Calculated properties

Compound & Symmetry & System & experiment & Method & Remark & Result \\
\hline
rock salt BaO & - & Si_O, 6.25% Si doping & undoped BaO (Fm-3m): band gap = 4.2 eV (single crystal) & r2SCAN+D3(BJ)-ATM & - & calculated largest energy gap near the Fermi level 0.656 eV; calculated gap between the highest occupied and lowest unoccupied levels 0.000 eV \\
MgCdZn4S6 (magnesium cadmium zinc sulfide) & No. 156 & neutral Mg_Zn (site 3 of 4), calculated in a cell of 36 atoms & - & B3LYP & - & calculated largest energy gap near the Fermi level 3.269 eV; calculated gap between the highest occupied and lowest unoccupied levels 3.269 eV \\
KMnCl3 (potassium manganese chloride) & No. 140 & S_Cl (2-fold site), 1-in-24 replacement & - & r2SCAN+rVV10 & - & calculated largest energy gap near the Fermi level 1.960 eV; calculated gap between the highest occupied and lowest unoccupied levels 0.663 eV \\
Ca2YAgSe4 (calcium yttrium silver selenide) & No. 10 & neutral V_Ca (site 2 of 2), calculated in a cell of 32 atoms & - & HSE & - & calculated largest energy gap near the Fermi level 0.857 eV; calculated gap between the highest occupied and lowest unoccupied levels 0.097 eV \\
GaBP2 & No. 26 & - & - & HSE & - & calculated largest energy gap near the Fermi level 0.933 eV; calculated gap between the highest occupied and lowest unoccupied levels 0.933 eV \\
YScO3 & Pnma & Cd substituting for Sc, 1 in 8 & YScO3 (phase not stated): band gap = 5.8 eV (film, co-sputtered on Ge) & DD-RSH-CAM & - & calculated largest energy gap near the Fermi level 5.377 eV; calculated gap between the highest occupied and lowest unoccupied levels 1.186 eV; total spin magnetic moment of the cell 1 Bohr magnetons; max. atomic spin moment m_s 0.331 Bohr magnetons \\
In6Ga2Se7S & P3m1 & neutral S-on-Ga antisite (next to 1 In and 3 S), 48-atom cell & - & HSE06+D3(BJ) & - & calculated largest energy gap near the Fermi level 1.050 eV; calculated gap between the highest occupied and lowest unoccupied levels 0.000 eV \\
CaLa2Se4 (calcium lanthanum selenide) & No. 10 & Na_Ca, 1-in-4 replacement & - & HSE & - & calculated largest energy gap near the Fermi level 2.125 eV; calculated gap between the highest occupied and lowest unoccupied levels 0.000 eV \\
BiSeI & No. 62 & Br_I, 1-in-8 replacement & undoped BiSeI (Pnma): band gap = 1.29 eV (powder, diffuse reflectance) & PBE0@PBE & - & calculated largest energy gap near the Fermi level 2.868 eV; calculated gap between the highest occupied and lowest unoccupied levels 2.868 eV \\
BaO6Br2 & No. 15 & neutral V_Ba, calculated in a cell of 36 atoms & - & HSE & doubtful: the moment doesn't fit the electron count, so bands are partly filled on this k-mesh & calculated largest energy gap near the Fermi level 5.284 eV; calculated gap between the highest occupied and lowest unoccupied levels 0.000 eV; total spin magnetic moment of the cell 1 Bohr magnetons; max. atomic spin moment m_s 0.184 Bohr magnetons \\
NiC4N6 & No. 136 & B_C, 1-in-16 replacement & - & HSE & - & calculated largest energy gap near the Fermi level 2.308 eV; calculated gap between the highest occupied and lowest unoccupied levels 2.064 eV; total spin magnetic moment of the cell 9 Bohr magnetons; max. atomic spin moment m_s 1.774 Bohr magnetons \\
BaCu2SnS4 (barium copper tin sulfide) & No. 152 & - & band gap = 1.96 eV (powder) & r2SCAN+D3(BJ) & - & calculated largest energy gap near the Fermi level 0.811 eV; calculated gap between the highest occupied and lowest unoccupied levels 0.811 eV \\
TiSnS3Se & P3m1 & neutral O interstitial, 36-atom cell & - & PBE0 & - & calculated largest energy gap near the Fermi level 1.514 eV; calculated gap between the highest occupied and lowest unoccupied levels 1.514 eV \\
Ca2LaTaN4 (calcium lanthanum tantalum nitride) & No. 31 & - & - & HSE & - & calculated largest energy gap near the Fermi level 3.193 eV; calculated gap between the highest occupied and lowest unoccupied levels 3.193 eV \\
NaLa2NbO6 (sodium lanthanum niobium oxide) & No. 146 & Pb_La (site 2 of 2), 1-in-6 replacement & - & HSE12 & - & calculated largest energy gap near the Fermi level 2.966 eV; calculated gap between the highest occupied and lowest unoccupied levels 1.313 eV; total spin magnetic moment of the cell 1 Bohr magnetons; max. atomic spin moment m_s 0.165 Bohr magnetons \\
Cs2SnSb2 (cesium tin antimonide) & No. 15 & - & - & r²SCAN & - & calculated largest energy gap near the Fermi level 0.878 eV; calculated gap between the highest occupied and lowest unoccupied levels 0.878 eV \\